Calculations on PdAg2I6 (space group P-31m) with PBEsol yield a bulk modulus of 46 GPa.
With HSE06, we obtain for Cu1 Mo3 (space group Immm, orthorhombic) (keeping the Mo₃Ag lattice) a theoretical band gap of 0.00 eV.
With HSE06, we obtain for Al1 Br6 La1 (space group Fm-3m, cubic) a lowest optical phonon at the zone centre (negative if imaginary) of -32.13 cm⁻¹.
Calculations on F2 Fe1 O2 Pb2 (space group I4/mmm, tetragonal) with r²SCAN-L (remark: doubtful: it includes the strain energy of another functional's geometry) yield an energy of formation of -1.69 eV per atom.
Calculations on Cr1 Mn3 Mo2 (space group R-3m, rhombohedral) (+1% equibiaxial strain in (0001), other strain components zero) with MACE-MPA-0 (machine-learned potential) yield an energy relative to the unstrained cell of 3.654 meV/atom and a mean in-plane stress, positive in tension of 4.474 GPa.
Calculations on Al1 In1 N4 Sc2 (space group R-3m, rhombohedral) (+1.5% equibiaxial strain in (0001), other strain components zero) with PBEsol yield a theoretical smallest direct gap of 2.114 eV.
Calculations on Cl3 F1 (space group Cmc2₁, orthorhombic) (at 6 GPa) with HSE06+D3 yield a volume of 19.0 Å³ per atom.
Calculations on In5GaN5As (space group P3m1) with HSE06 yield a density of states within about 0.4 eV of the Fermi level of 0.076 states/eV per atom.
Calculations on Ga2 Gd1 Ir2 (space group I4/mmm, tetragonal) (+2% [001] uniaxial strain, lateral dimensions fixed) with PBEsol yield a density of states within about 0.2 eV of the Fermi level of 0.562 states/eV per atom, a spin polarisation near the Fermi level of -11.48 %, a largest spin moment on one atom of 7.020 μB, an energy relative to the unstrained cell of 4.743 meV/atom and a uniaxial stress, positive in tension of 4.098 GPa.
Experimentally, SrTiO3 (Pm-3m) has a Debye temperature of 515 K (from heat capacity below 9 K, on a single crystal). Calculations on strontium titanium oxide (space group P2₁/m, monoclinic) with PBEsol yield an elastic Debye temperature of 393.5 K.
In experiments on Al2 Ga1 N3 (alloy, P63mc), the band gap is 4.87 eV (film, optical transmittance and reflectance). Calculations on Al2 Ga1 N3 (space group I-4m2, tetragonal) (-4.5% [001] uniaxial strain, lateral dimensions fixed) with PBE0 yield a theoretical band gap of 5.25 eV.
Calculations on Br1 H2 Lu1 (space group R-3m, rhombohedral) with MACE-MPA-0+D3(BJ) (machine-learned potential) yield an energy of formation of -1.31 eV per atom.